ReNb8 (I4/mmm, no. 139)
functional: DFT (r2SCAN)
V/N: 17.6 A^3/atom

Ir2AgCu4 (R3m)
functional: DFT (r2SCAN)
V/N: 13.3 A^3/atom

Ga4InPAs4 (R3m, no. 160)
functional: DFT (r2SCAN)
V/N: 23.3 A^3/atom

CuRuMg2 (P4/mmm, no. 123), biaxially strained by +1% in the (110) plane
functional: r2SCAN-L
V/N: 15.1 A^3/atom

La2Co3Ga (R-3m)
functional: MACE-MPA-0 (machine-learned potential)
V/N: 17.1 A^3/atom

Sb2O5 (C2/c)
functional: DFT (PBEsol)
V/N: 11.7 A^3/atom
measured: volume = 11.37 Å³/atom (diffraction)

PtSnTiS6 (P3m1, no. 156)
functional: rev-vdW-DF2
V/N: 20.4 A^3/atom

Zn2Hg2MgS5 (C2221, no. 20)
functional: DFT (r2SCAN)
V/N: 22.6 A^3/atom